DFT results

IrCdRbI4Cl2 (No. 5); HSE06; calculated band gap: 2.87 eV
hexagonal SnNi3, -2.4% [1-100] uniaxial strain; HSEsol+SOC; calculated band gap: 0.00 eV; vs experiment: unstrained SnNi3 (P63/mmc): band gap = 0 eV (metallic, no gap)
LaCaSi2 (No. 63); r2SCAN+D3(BJ); calculated band gap: 0.00 eV
Mn3Rh (Pm-3m), +2.25% biaxial strain in the (001) plane; PBEsol (remark: doubtful); calculated band gap: 0.00 eV
Ta2TiSi2 (No. 127); SOGGA11; calculated band gap: 0.00 eV
wurtzite aluminum monophosphide, biaxially strained by +1.6% in the (0001) plane; AM05; calculated band gap: 1.75 eV; vs experiment: unstrained AlP (zincblende, F-43m): band gap = 2.45 eV (298 K, indirect)
yttrium vanadate (YVO4) (No. 13), at the lattice parameters of InVO4; HSE06; calculated band gap: 3.74 eV; vs experiment: unstrained YVO4 (zircon, I41/amd): band gap = 3.8 eV (single crystal, optical absorption and reflectance)
GaAuHf (No. 216), biaxially strained by +3% in the (001) plane; PBEsol0; calculated band gap: 1.19 eV
Cu2NiLa (No. 160); HSE12s; calculated band gap: 0.00 eV
CuRhLa2C (No. 123); vdW-DF2; calculated band gap: 0.00 eV
Cu2ZnSiS4 (Pc), +2.4% biaxial strain in the (100) plane, other dimensions held; DD-r2SCANH; calculated band gap: 3.04 eV; vs experiment: unstrained Cu2ZnSiS4 (wurtz-stannite, Pmn21): band gap = 2.97 eV (300 K, indirect)
LiKMoO4 (I-4), on the lattice of LiAgMoO4; LDA; calculated band gap: 4.23 eV
lanthanum orthovanadate (LaVO4) (No. 15), at the lattice parameters of LaNbO4; HISS; calculated band gap: 5.21 eV; vs experiment: LaVO4 (P21/c): optical gap = 3.4 eV (roughly, from a Tauc plot that assumes an indirect gap, at room temperature, by diffuse reflectance, on a polycrystal)
WGa2 (Cmcm); HSE12s; calculated band gap: 0.00 eV
TaSn3C (No. 221); HSE06; calculated band gap: 0.00 eV
wurtzite beryllium telluride; mTASK; calculated band gap: 3.53 eV; vs experiment: BeTe (F-43m): band gap = 2.8 eV